Computed values

| crystal | space group | system | method | result | observed |
|---|---|---|---|---|---|
| SO2Cl2 | Fdd2, no. 43 | at 1 GPa | HSE06+D3 | unit-cell edge length a 10.19 Å; length of lattice vector b 14.79 Å; cell parameter along the c axis 5.387 Å; ρ_calc 2.209 g/cc; mean nearest-neighbour (NN) spacing 1.636 Å; minimum distance from O to its nearest neighbors 1.408 Å | - |
| SnGa4S7 | Pc, no. 7 | - | DFT-r2SCAN | unit-cell edge length a 7.308 Å; length of lattice vector b 6.414 Å; cell parameter along the c axis 12.51 Å; ρ_calc 3.672 g/cc; mean nearest-neighbour (NN) spacing 2.295 Å; β angle of the conventional unit cell 106.3 deg | a = 7.269, b = 6.361, c = 12.408 Å (293 K, X-ray diffraction, on the paper's own axes), density = 3.757 g/cm³ (monoclinic, calculated from X-ray cell) |
| NpRh2Ge2 | I4/mmm, no. 139 | - | DFT-PBEsol | unit-cell edge length a 4.048 Å; cell parameter along the c axis 10.43 Å; ρ_calc 11.43 g/cc; mean nearest-neighbour (NN) spacing 2.573 Å; minimum distance from Rh to its nearest neighbors 2.435 Å; longest Rh bond length in the first coordination shell 2.435 Å | - |
| Zr3CoSi3 | C2/m, no. 12 | - | DFT-r2SCAN | unit-cell edge length a 9.948 Å; length of lattice vector b 3.842 Å; cell parameter along the c axis 12.82 Å; ρ_calc 6.032 g/cc; mean nearest-neighbour (NN) spacing 2.496 Å; β angle of the conventional unit cell 110.6 deg | - |
| KCrO2 | C2/m | - | DFT-PBEsol | unit-cell edge length a 5.209 Å; length of lattice vector b 3.050 Å; cell parameter along the c axis 6.163 Å; ρ_calc 4.360 g/cc; mean nearest-neighbour (NN) spacing 2.167 Å; β angle of the conventional unit cell 106.8 deg | - |
| Nb2RuCo3 | R-3m, no. 166 | -1.5% biaxial strain parallel to (0001) | DFT-r2SCAN | unit-cell edge length a 4.696 Å; cell parameter along the c axis 12.21 Å; ρ_calc 9.907 g/cc; mean nearest-neighbour (NN) spacing 2.504 Å; minimum distance from Nb to its nearest neighbors 2.768 Å; longest Nb bond length in the first coordination shell 2.941 Å | - |
| Rb3AlF6 | I4/m, no. 87 | - | DFT-HSE06 | unit-cell edge length a 6.263 Å; cell parameter along the c axis 9.041 Å; ρ_calc 3.722 g/cc; mean nearest-neighbour (NN) spacing 2.124 Å | - |
| PbZnSe2 | R-3m, no. 166 | at 1.5 GPa | DFT-r2SCAN | unit-cell edge length a 3.993 Å; cell parameter along the c axis 20.16 Å; ρ_calc 7.705 g/cc; mean nearest-neighbour (NN) spacing 2.778 Å; mean distance between the selenium site and the 6 closest atoms 2.862 Å | - |
| Ti2TaAlIr4Co8 | Fmm2, no. 42 | - | DFT-r2SCAN | unit-cell edge length a 7.251 Å; length of lattice vector b 7.609 Å; cell parameter along the c axis 14.80 Å; ρ_calc 12.56 g/cc; mean nearest-neighbour (NN) spacing 2.533 Å | - |
| In5GaTe8 | I-4 | at 0.5 GPa | DFT-r2SCAN | unit-cell edge length a 10.12 Å; cell parameter along the c axis 8.952 Å; ρ_calc 6.035 g/cc; mean nearest-neighbour (NN) spacing 2.815 Å; minimum distance from Te to its nearest neighbors 2.678 Å; longest Te bond length in the first coordination shell 3.226 Å | - |
| PdGaCl6 | P-1, no. 2 | - | DFT-r2SCAN | unit-cell edge length a 5.961 Å; length of lattice vector b 5.988 Å; cell parameter along the c axis 6.417 Å; ρ_calc 3.747 g/cc; mean nearest-neighbour (NN) spacing 2.326 Å | - |
| TaV5Nb | P-1, no. 2 | - | DFT-r2SCAN | unit-cell edge length a 5.364 Å; length of lattice vector b 6.855 Å; cell parameter along the c axis 6.913 Å; ρ_calc 8.525 g/cc; mean nearest-neighbour (NN) spacing 2.554 Å; minimum distance from V to its nearest neighbors 2.503 Å | - |
| SrCaSnPbTe4 | P2/m | +3% uniaxial strain along [010] | DFT-HSE06 | unit-cell edge length a 7.910 Å; length of lattice vector b 4.731 Å; cell parameter along the c axis 7.953 Å; ρ_calc 5.727 g/cc; mean nearest-neighbour (NN) spacing 3.227 Å; minimum distance from Pb to its nearest neighbors 3.291 Å | - |
| Zr3Ir2Cu | Cmmm, no. 65 | - | DFT-r2SCAN | unit-cell edge length a 4.575 Å; length of lattice vector b 13.80 Å; cell parameter along the c axis 3.351 Å; ρ_calc 11.32 g/cc; mean nearest-neighbour (NN) spacing 2.831 Å; minimum distance from Cu to its nearest neighbors 2.826 Å | - |
| BaSe2Mo2O11 | Cmc21 | +1.5% biaxial strain in the (010) plane | DFT-PBEsol | unit-cell edge length a 16.14 Å; length of lattice vector b 7.761 Å; cell parameter along the c axis 7.913 Å; ρ_calc 4.445 g/cc; mean nearest-neighbour (NN) spacing 1.801 Å; minimum distance from Mo to its nearest neighbors 1.721 Å | BaSe2Mo2O11 (Cmc21): a = 15.883, b = 7.887, c = 7.78 Å (single crystal, single-crystal diffraction, on the paper's own axes) |
| ordered Mg0.5Cd0.5Pt2Ga | Cmmm, no. 65 | - | DFT-r2SCAN | unit-cell edge length a 5.768 Å; length of lattice vector b 7.391 Å; cell parameter along the c axis 5.793 Å; ρ_calc 14.21 g/cc; mean nearest-neighbour (NN) spacing 2.747 Å | - |